DFT results

Crystal & Symmetry & Case & Functional & Remark & Volume [A^3/atom] & experiment \\
\hline
CuAg5As2S8 & C2 & at 1.5 GPa & DFT-HSE06 & - & 21.6 & - \\
trigonal InScSe$_{2}$O$_{8}$ & P$\bar{3}$m1 & - & MACE-MPA-0 (machine-learned potential) & - & 17.9 & - \\
rhombohedral lutetium sesquisulfide & R$\bar{3}$m & - & MACE-MPA-0+D3(BJ) (machine-learned potential) & - & 24.2 & - \\
trigonal Sn$_{2}$FeBa$_{3}$O$_{9}$ & P$\bar{3}$m1 & at 10 gigapascals & MS1 & doubtful: the cell isn't fully relaxed & 12.8 & - \\
SnGeS2Se2 & Cm & +2% biaxial strain in the (100) plane & rev-vdW-DF2 & - & 23.4 & - \\
triclinic ZnCdMg$_{2}$S$_{4}$ & P1 & - & DFT-r2SCAN & - & 22.4 & - \\
tetragonal ordered Ta$_{1.5}$Nb$_{0.5}$Mo & I4/mmm & -0.5% biaxial strain parallel to (001) & MACE-MPA-0 (machine-learned potential) & - & 17.2 & - \\
tetragonal TiSr$_{3}$GeO$_{7}$ & I4mm & - & HSEsol & - & 12.2 & - \\
orthorhombic VMo$_{3}$S$_{8}$ & Pmm2 & - & rVV10 & - & 18.3 & - \\
TaO2 & Fmm2 & - & rVV10 & - & 12.8 & TaO2 (I41/a): volume 11.31 Å³/atom (diffraction) \\
tetragonal Al$_{4}$Fe$_{5}$V & P4/mmm & - & DFT (LDA) & - & 11.1 & - \\
Sn2ZrS4Te2 & P-3m1 & - & r²SCAN+rVV10 & - & 26.0 & - \\
cubic SnSc$_{3}$ & Pm$\bar{3}$m & - & DFT (LDA) & - & 21.1 & - \\
tetragonal SnAuPd$_{2}$ & P4/mmm & - & HSEsol & doubtful: it relaxed to a cell whose proportions differ from the given one's by over 8% & 16.3 & - \\
monoclinic PbGe$_{3}$Te$_{4}$ & Cm & - & DFT-PBEsol & - & 28.3 & - \\
orthorhombic Hg$_{2}$Pb$_{3}$Se$_{2}$Te$_{3}$ & Immm & - & DFT-r2SCAN & - & 30.4 & - \\